r²SCAN gives Mg3AuAg2 (P4/mmm) a volume of 17.8 Å³/atom.
MEAM (force field) predicts that CaF2-type PtAl2 has a volume of 17.6 Å³/atom. As measured, PtAl2 (Fm-3m) has a volume of 17.20 Å³/atom (diffraction).
r²SCAN gives LaRu2SiAs (I4mm) a volume of 18.2 Å³/atom.
PBEsol predicts that Y2IrGa3 (P63/mmc) has a volume of 18.2 Å³/atom.
PET-OMat-S (machine-learned potential) gives Cr2Rh3 (I4/mmm) a volume of 13.2 Å³/atom.
r2SCAN+rVV10 gives CrGaS3 (Cmc21) a volume of 19.2 Å³/atom.
PBEsol gives ZnWN2 (P63/mmc) a volume of 9.8 Å³/atom.
PET-OMat-S (machine-learned potential) predicts that PdAu2Al6 (Immm) has a volume of 18.2 Å³/atom.
BLYP+D3(BJ) gives Al2InGaN4 (I-4) a volume of 12.0 Å³/atom.
HSE06 predicts that Sr2PtH6 (Cmce) has a volume of 12.2 Å³/atom.
PET-OMat-S (machine-learned potential) gives TiTa4Mn5 (P4/mmm) a volume of 14.1 Å³/atom.
r²SCAN predicts that Sc6BiSb3Te2 (C2) has a volume of 25.8 Å³/atom.
r²SCAN gives Ca2Al3Se6 (C2/m) a volume of 23.2 Å³/atom.
PBEsol predicts that B1 KBr has a volume of 35.2 Å³/atom. Experiment gives it a volume of 35.69 Å³/atom (diffraction).
PBEsol predicts that CeNiBi (F-43m) has a volume of 22.9 Å³/atom.
SevenNet-l3i5 (machine-learned potential) predicts that Mg4Pb4Te3SSe4 (P1) has a volume of 27.2 Å³/atom.